r2SCAN, against HSE06's band edges run on CdBeGe2As4 (space group #82), Zn at an interstitial site (Zn_{i}) finished: defect's deepest level, from the nearer band edge = 0.19 eV
HSE06+MBD-FI run on InAsSe (space group #62), scheme: MBD-FI, parts: layers finished: exfoliation energy in HSE06+MBD-FI = 17.0 meV/Å²
r2SCAN+rVV10 run on Bi4Sc5Te (space group #87) finished: bulk modulus = 67 GPa
DFT-r2SCAN run on AlLiO2 (space group #33) finished: formation energy = -2.96 eV per atom [measured: AlLiO2 (P41212): formation enthalpy -1190 kJ/mol (298 K, Kubaschewski's thermochemical tables)]
DFT-r2SCAN run on Pd8As2P (space group #12) finished: net magnetic moment = 0.00 μB per atom
DFT-HSE06 run on gamma-TeO2 finished: calculated least direct gap = 4.48 eV, calculated band gap with spin-orbit coupling = 4.12 eV [measured: TeO2 (P41212): band gap 3.58 eV (powder, 295 K, diffuse reflectance); TeO2 (alpha-TeO2 (paratellurite), P41212): smallest direct gap 3.79 eV (powder, diffuse reflectance spectroscopy)]
DFT-HSE06 run on LiCaGaF6 (space group P-31c) finished: calculated band gap = 9.08 eV
r2SCAN+rVV10 run on V3NbSb4O20 (space group #3) finished: density = 5.06 g/cm³, energy above competing phases = 179 meV/atom, cohesive energy = 5.09 eV/atom